TbCo2Ge2 (I4/mmm): theory against experiment

### Volume
| source | value | notes |
|---|---|---|
| PBE | 15.93 Å³/atom | calculated |
| LDA | 14.84 Å³/atom | calculated |
| r²SCAN | 15.81 Å³/atom | calculated |
| expt. | 15.99 Å³/atom | diffraction |